First-principles data

LuVF$_{6}$ (Fm$\bar{3}$m, #225) by PET-OMat-S (machine-learned potential) → mean atomic volume 17.2 Å^3/atom
FePt$_{3}$ (I4/mmm, #139), -0.75% biaxial strain in the (001) plane by HSE06 → net magnetic moment μ 1.18 Bohr magnetons per atom [observed: unstrained FePt3 (disordered fcc, Fm-3m): saturation moment per atom 1 μB (disordered by cold working, low temperature)]
Pt$_{4}$CoCuAl$_{6}$ (I4/mmm, #139), +1% biaxial strain in the (001) plane by WC → calculated VBM–CBM gap 0.00 eV
Ti$_{4}$Pd$_{3}$Pt (Fmm2, #42) by LDA (remark: doubtful: it includes the strain energy of another functional's geometry) → formation enthalpy -0.66 eV/atom
Ti$_{2}$RuNi$_{2}$Al$_{5}$ (P4/mmm, #123) by r2SCAN → DOS within ~0.2 eV of E$_{F}$ 0.585 states/eV per atom
CO$_{2}$ (P4$_{2}$/mnm, #136), at 2 GPa by HSE06+D3 → mean atomic volume 12.9 Å^3/atom [observed: CO2 (Pa-3) at ambient pressure: volume 14.82 Å³/atom (150 K, diffraction)]
GaGeBi$_{2}$ (Fm$\bar{3}$m, #225) by SevenNet-l3i5 (machine-learned potential) → elastic constant C$_{11}$ 50.34 GPa, elastic constant C$_{12}$ 50.56 GPa, elastic constant C$_{44}$ 9.95 GPa
BaTiSn2O6 (P4mm) by PBEsol (remark: doubtful) → hole effective mass m$_{h}$* harmonically averaged over directions 0.815 m_e